DFT results

1. MoSSe (space group No. 156): rev-vdW-DF2 volume 18.9 Å³ per atom
2. WTaSeTe3 (space group P3m1): rev-vdW-DF2 volume 25.0 Å³ per atom
3. Pb2ScTaS6 (space group No. 53): PET-OMAD-S (machine-learned potential) volume 22.2 Å³ per atom
4. HgZnSSe (space group R3m), -1% biaxial strain in the (0001) plane: DFT-PBEsol volume 23.5 Å³ per atom
5. rutile-type IrO2, uniaxial strain ε = -3% along [110]: optB88-vdW volume 10.6 Å³ per atom [observed: unstrained IrO2 (P42/mnm): volume 10.68 Å³/atom (diffraction)]
6. 4H-Ge: DFT-PBEsol volume 22.8 Å³ per atom [observed: Ge (Fd-3m): volume 22.64 Å³/atom (298 K, diffraction)]
7. ordered SnS1.25Se0.75 (space group No. 8): DFT-PBEsol volume 24.4 Å³ per atom
8. ordered GaSe0.5S0.5 (space group No. 160), at 6 gigapascals: PET-OMat-S+D3(BJ) (machine-learned potential) volume 20.2 Å³ per atom
9. Ti3ZrSi4 (space group Pmmm): DFT-PBEsol volume 15.0 Å³ per atom
10. SrPbHf2O6 (space group Amm2): DFT-PBEsol volume 13.8 Å³ per atom
11. BiAlSb2Te6 (space group No. 160), biaxially strained by +2.4% in the (0001) plane: rev-vdW-DF2 volume 32.3 Å³ per atom
12. cubic TiC, biaxially strained by +0.75% in the (001) plane: DFT-PBEsol volume 10.0 Å³ per atom [observed: unstrained TiC (Fm-3m): volume 10.13 Å³/atom (diffraction)]